First-principles data

When D024 TiPd3 (P63/mmc) is calculated with r2SCAN, the lattice constant a is 5.508 Å and the lattice constant c is 8.985 Å. Experiment gives it a = 5.489, c = 8.964 Å. We ran rev-vdW-DF2 on Au substituting for Ru (Au_Ru) in Ta2CrRu (Fm-3m) (1-in-8 replacement) (remark: doubtful: it includes the strain energy of another functional's geometry) and found that its substitution energy is 2.10 eV. When EuZn2Sn2 (P4/nmm) is calculated with PBEsol+SOC, the net magnetic moment is 1.38 μB/atom. We ran r2SCAN on a neutral Ti vacancy (site 2 of 2) in HfTi2SiO8 (Imm2) (48-atom cell) (remark: doubtful: the cell's symmetry or starting geometry may have kept it from a lower structure) and found that its largest spin moment on one atom is 0.573 μB. When AlB2-type NbB2 (P6/mmm) is calculated with LDA, the density of states within about 0.4 eV of the Fermi level is 0.331 states/eV per atom. When Sr4Ag (Fdd2) is calculated with r2SCAN, the density of states within about 0.2 eV of the Fermi level is 0.919 states/eV per atom. When the (1 1 0) Au4Ag3Al surface (P4/mmm) (10.5 Å thin film) is calculated with optB88-vdW (remark: doubtful: it includes the strain energy of another functional's geometry), the surface energy is 1.02 J/m2. We ran BEEF-vdW on MgHfZrPd (P4mm) and found that its density of states within about 0.4 eV of the Fermi level is 0.613 states/eV per atom. We ran optB88-vdW on HfTeSe4 (C2/m) and found that its calculated smallest direct gap is 0.569 eV. We ran PBEsol on a neutral Al interstitial in La2ScAlO6 (R3) (30-atom cell, from the pure elements) and found that its formation energy is 2.18 eV. We ran HSE03 on a thin film exposing the (10-10) face of Sc6MnAs2 (ca. 12 Å thick, in the ordered crystal's own setting, outermost Sc sites occupied by Hf) (remark: doubtful) and found that its work function is 3.47 eV. We ran PBEsol on the (1 0 1) Ti3Cu2Ga surface (P4/mmm) (10.8 Å thin film) and found that its work function is 4.11 eV. We ran HSE06 on a neutral O interstitial (O_i) in Ge4SSeTe2 (R3m) (supercell size: 32 atoms) (remark: doubtful: the cells may differ in a second way, such as a distortion that only some of them made, so their differences needn't come from the stated change) and found that its calculated gap between filled and empty levels is 0.091 eV. When Ag substituting for W (Ag_W) in hP12-WB2 (1-in-16 replacement) is calculated with HSE06, the density of states within about 0.4 eV of the Fermi level is 0.201 states/eV per atom. When a 2D sheet of BiSb3Se4Te2 (Cm) (layer count 1) is calculated with r²SCAN+D3(BJ)-ATM, the electron affinity is 4.59 eV. When a neutral Cd vacancy (V_Cd) (site 1 of 3) in ordered CdSe0.6Te0.4 (I-4m2) (vs. pure elements, 30 atoms/cell) is calculated with MACE-MPA-0 (machine-learned potential), the formation energy is 1.78 eV.